Q: What does r²SCAN give for trigonal Li2TiN2 (#164) (-1.2% uniaxial strain along [1-100])?
A: The ε_s is 135.6.

Q: What does TASK give for monoclinic Cd3Zn3Se2Te4 (#8)?
A: The calculated min. direct gap is 1.572 eV.

Task: estimate the rMS-RPBEl result for rhombohedral CsKSe (#166).
Answer: electron effective mass m* 0.37 mₑ

Task: estimate the DFT-LDA result for orthorhombic NiB (#63).
Answer: electronic DOS in a window of about ±0.2 eV centered on the Fermi energy 0.275 states/eV per atom and Fermi velocity averaged over the Fermi surface 4.654 10⁵ m/s

Task: estimate the GGA-PBEsol result for orthorhombic YZrZn2 (#38).
Answer: average volume per atom 20.0 Å^3/atom

Q: What does PET-MAD-S 1.6 (machine-learned potential) give for cubic Na2PdH6 (#225) (+1% uniaxial strain along [001])?
A: The E_strain is 0.155 meV atom⁻¹ and the σ (uniaxial, tension positive) is 0.456 GPa.

Q: What does GGA-PBEsol give for AgCuFe2O4 (P-6m2)?
A: The unit cell dimension a is 2.796 Å, the length of lattice vector c is 12.07 Å, the crystal density is 7.051 g/cm^3 and the average nearest-neighbor distance is 1.909 Å.

Q: What does r²SCAN give for α-Ga2O3 (R-3c) (+1% biaxial strain in the (10-10) plane)?
A: The average volume per atom is 9.8 Å^3/atom.
In experiments on unstrained Ga2O3 (C2/m), the volume is 10.44 Å³/atom (273 K, diffraction).